We ran DFT (PBEsol) on As1 Fe1 Ni1 (space group No. 189) (remark: not the ground state) and found that its volume is 11.9 Å³ per atom.

We ran PET-MAD-S 1.6+D3(BJ) (machine-learned potential) on brookite titanium(IV) oxide (+0.75% uniaxial deformation along [100]) and found that its volume is 10.7 Å³ per atom. Experimentally, unstrained TiO2 (Pbca) has a volume of 10.72 Å³/atom (diffraction).